Calculated properties

Q: What does PBEsol give for Hf2Fe7 in C2/m?
A: The lattice parameter a is 4.730 Å, the b is 8.206 Å, the length of lattice vector c is 6.178 Å, the mass per unit volume is 10.72 g/cm3, the average nearest-neighbor distance ⟨dNN⟩ is 2.483 Å and the conventional unit cell angle β is 104.9 degrees.

Q: What does HSE06 give for CaIrO3-type Al2O3 in Cmcm?
A: The lattice parameter a is 2.645 Å, the b is 8.837 Å, the length of lattice vector c is 6.959 Å, the mass per unit volume is 4.163 g/cm3, the average nearest-neighbor distance ⟨dNN⟩ is 1.859 Å and the minimum first-shell distance around Al is 1.857 Å.
When Al2O3 (hexagonal, R-3c) is measured, the density is 3.99 g/cm³ (298 K).

Task: estimate the r2SCAN result for SrP3 in C2/m.
Answer: lattice parameter a 9.190 Å, b 7.339 Å, length of lattice vector c 5.750 Å, mass per unit volume 3.367 g/cm3, average nearest-neighbor distance ⟨dNN⟩ 2.399 Å and conventional unit cell angle β 113.3 degrees
When it is measured, a = 9.199 Å (quoted crystal data, on the paper's own axes).

Task: estimate the HSE06 result for In3 Ru1 in No. 136 (biaxially strained by -0.75% in the (110) plane).
Answer: lattice parameter a 6.998 Å, length of lattice vector c 7.211 Å, mass per unit volume 8.380 g/cm3, average nearest-neighbor distance ⟨dNN⟩ 2.658 Å, minimum first-shell distance around In 2.635 Å and longest In bond length in the first coordination shell 2.765 Å
As measured, unstrained In3 Ru1 (P42/mnm) has a = 7.003, c = 7.247 Å (diffraction).

Task: estimate the PBEsol result for Ag1 Co1 in No. 166 (pressure: 4 GPa).
Answer: lattice parameter a 2.652 Å, length of lattice vector c 13.18 Å, mass per unit volume 10.35 g/cm3, average nearest-neighbor distance ⟨dNN⟩ 2.652 Å, minimum first-shell distance around Co 2.652 Å and longest Co bond length in the first coordination shell 2.678 Å

Q: What does PBEsol give for Ba6 C8 Co1 Fe1 in No. 2?
A: The lattice parameter a is 6.224 Å, the b is 6.231 Å, the length of lattice vector c is 8.721 Å, the mass per unit volume is 5.376 g/cm3 and the average nearest-neighbor distance ⟨dNN⟩ is 1.958 Å.

Task: estimate the r2SCAN result for Au4 Mg3 Nb1 in No. 123 (biaxially strained by +2% in the (001) plane).
Answer: lattice parameter a 3.171 Å, length of lattice vector c 13.96 Å, mass per unit volume 11.28 g/cm3, average nearest-neighbor distance ⟨dNN⟩ 2.831 Å, minimum first-shell distance around Au 2.813 Å and longest Au bond length in the first coordination shell 3.171 Å

Task: estimate the r2SCAN result for Cr2GaC MAX phase in P63/mmc.
Answer: lattice parameter a 2.846 Å, length of lattice vector c 12.41 Å, mass per unit volume 7.084 g/cm3 and average nearest-neighbor distance ⟨dNN⟩ 2.121 Å
When Cr2GaC (P63/mmc) is measured, a = 2.884, c = 12.605 Å (powder XRD) and the density is 6.81 g/cm³ (theoretical density from lattice parameters).

Task: estimate the r2SCAN result for brannerite-type ZnV2O6 (uniaxial [001] strain of +2%).
Answer: lattice parameter a 9.271 Å, b 3.468 Å, mass per unit volume 4.347 g/cm3, average nearest-neighbor distance ⟨dNN⟩ 1.745 Å, minimum first-shell distance around O 1.672 Å and longest O bond length in the first coordination shell 1.841 Å
Experiment gives ZnV2O6 (C2/m) a = 9.245, b = 3.528, c = 6.573 Å (powder XRD, on the paper's own axes). Experiment gives unstrained ZnV2O6 (C2) a density of 4350 kg/m³.

Q: What does r2SCAN give for MgRuNi2C in P4/mmm?
A: The lattice parameter a is 3.807 Å, the length of lattice vector c is 3.976 Å, the mass per unit volume is 7.341 g/cm3 and the average nearest-neighbor distance ⟨dNN⟩ is 2.078 Å.

Q: What does r2SCAN give for Rb4Al5In in Imm2 (-1% biaxial strain in the (001) plane)?
A: The lattice parameter a is 6.346 Å, the b is 15.72 Å, the length of lattice vector c is 6.543 Å, the mass per unit volume is 3.010 g/cm3, the average nearest-neighbor distance ⟨dNN⟩ is 3.036 Å and the minimum first-shell distance around In is 2.726 Å.

Q: What does HSE06 give for Al5 As4 In1 P2 in No. 156 (uniaxial [1-100] strain of +1%)?
A: The lattice parameter a is 4.038 Å, the length of lattice vector c is 19.68 Å, the mass per unit volume is 3.678 g/cm3, the average nearest-neighbor distance ⟨dNN⟩ is 2.441 Å, the minimum first-shell distance around In is 2.552 Å and the longest In bond length in the first coordination shell is 2.554 Å.

Q: What does r2SCAN give for As4 Hf2 Pd1 in No. 115?
A: The lattice parameter a is 3.755 Å, the length of lattice vector c is 9.223 Å, the mass per unit volume is 9.742 g/cm3, the average nearest-neighbor distance ⟨dNN⟩ is 2.614 Å, the minimum first-shell distance around Pd is 2.467 Å and the longest Pd bond length in the first coordination shell is 2.467 Å.

Task: estimate the r2SCAN result for Ir2 Ni1 Os1 Ta2 Zn2 in No. 21 (pressure: 10 GPa).
Answer: lattice parameter a 5.765 Å, b 17.22 Å, length of lattice vector c 6.760 Å, mass per unit volume 16.71 g/cm3, average nearest-neighbor distance ⟨dNN⟩ 2.621 Å and minimum first-shell distance around Zn 2.604 Å

Task: estimate the HSE06 result for Cd1 Pb1 Se2 in No. 156 (pressure: 4 GPa).
Answer: lattice parameter a 4.238 Å, length of lattice vector c 23.77 Å, mass per unit volume 6.436 g/cm3, average nearest-neighbor distance ⟨dNN⟩ 2.696 Å, minimum first-shell distance around Cd 2.580 Å and longest Cd bond length in the first coordination shell 2.646 Å

Q: What does r²SCAN+D3(BJ) give for Hf2 S1 Se5 V1 in No. 156?
A: The lattice parameter a is 3.642 Å, the length of lattice vector c is 18.07 Å, the mass per unit volume is 6.680 g/cm3 and the average nearest-neighbor distance ⟨dNN⟩ is 2.583 Å.

Task: estimate the r2SCAN result for Mo1 N2 V1 in No. 51.
Answer: lattice parameter a 5.482 Å, b 2.806 Å, length of lattice vector c 4.858 Å, mass per unit volume 7.772 g/cm3 and average nearest-neighbor distance ⟨dNN⟩ 2.103 Å

Task: estimate the r2SCAN result for Ga1 Sb1 Sc2 in No. 63 (uniaxial [001] strain of -1.2%).
Answer: lattice parameter a 4.177 Å, b 21.88 Å, length of lattice vector c 3.976 Å, mass per unit volume 5.145 g/cm3, average nearest-neighbor distance ⟨dNN⟩ 2.793 Å and longest Sc bond length in the first coordination shell 3.236 Å

Q: What does PBEsol give for Ce2 Ir3 Pd1 Si4 in No. 115?
A: The lattice parameter a is 4.137 Å, the length of lattice vector c is 9.839 Å, the mass per unit volume is 10.61 g/cm3, the average nearest-neighbor distance ⟨dNN⟩ is 2.548 Å, the minimum first-shell distance around Si is 2.372 Å and the longest Si bond length in the first coordination shell is 2.448 Å.

Q: What does PBEsol give for Al1 Co8 in No. 139 (ferromagnetic (001) planes stacked antiferromagnetically)?
A: The lattice parameter a is 7.304 Å, the length of lattice vector c is 3.442 Å, the mass per unit volume is 9.013 g/cm3 and the average nearest-neighbor distance ⟨dNN⟩ is 2.378 Å.

Q: What does r²SCAN+D3(BJ) give for C6H8O4 in P1 (remark: doubtful)?
A: The lattice parameter a is 4.410 Å and the b is 4.599 Å.
Measurements on it find a = 4.558, b = 4.747, c = 8.15 Å (293 K, X-ray diffraction, on the paper's own axes).

Q: What does r²SCAN+D3(BJ) give for C8H6N2O2Se4 in No. 2 (biaxially strained by -0.8% in the (100) plane) (remark: doubtful)?
A: The lattice parameter a is 4.738 Å.

Task: estimate the HSE06 result for Mg1 N1 O1 Sc1 in No. 57 (pressure: 3 GPa).
Answer: lattice parameter a 7.269 Å, b 6.082 Å, length of lattice vector c 4.368 Å, mass per unit volume 3.414 g/cm3, average nearest-neighbor distance ⟨dNN⟩ 2.038 Å and minimum first-shell distance around N 2.074 Å

Task: estimate the r²SCAN+D3(BJ) result for C10H12N2 in P-1 (remark: doubtful: two programs disagree under rVV10).
Answer: lattice parameter a 5.465 Å and b 7.830 Å
In the lab, it shows a = 5.55, b = 7.926, c = 9.992 Å (100 K, X-ray diffraction, on the paper's own axes).